Crystal  Symmetry  Theory  Volume per atom [Å³/atom]  measured
TiTa3Co2  Fmm2  DFT (r2SCAN)  15  -
La2MnAgN  P4/mmm  DFT (r2SCAN)  22  -
Ca2YHfBi4  P2/m  r²SCAN+rVV10  31  -
Na2PdIn8  P4/mmm  DFT (r2SCAN)  24  -
Rh4ZnIn3  P4/mmm  DFT (r2SCAN)  16  -
TiMo7  R-3m  DFT (r2SCAN)  16  -
BaAgAs  P-6m2  r²SCAN+rVV10  27  BaAgAs (P63/mmc): volume = 27.32 Å³/atom (diffraction)
CsUCl6  R-3m  r²SCAN+U  36  -
HfZrAu6  Pmm2  DFT (r2SCAN)  18  -
Sr2AlV11O22  Amm2  r²SCAN+U  11  -
Tl2BaS2  R-3m  r²SCAN+rVV10  31  -
IrSb2O6  P42/mnm  DFT (r2SCAN)  12  -
Na2Ca3Cl8  C2/m  r²SCAN+rVV10  27  -
Y5Co2Ag  I4/mcm  DFT (r2SCAN)  24  -
Nb6W5Mo  Immm  DFT (r2SCAN)  17  -
NbRuSn  P-62m  DFT (r2SCAN)  17  -
AuICl6  P-1  r²SCAN+rVV10  28  -
Au11Bi3  Immm  DFT (r2SCAN)  21  -
NaBiSnCl6  P-31c  r²SCAN+rVV10  28  -
Sc3ZrCu8  P3m1  DFT (r2SCAN)  15  -
Ni5P2  P63cm  DFT (r2SCAN)  11  -
Cm6ZrO12  R-3  DFT (r2SCAN)  15  -
CuCrSnSe4  Imma  DFT (r2SCAN)  22  -
Cs2RbAgCl5  Cmc21  r²SCAN+rVV10  32  -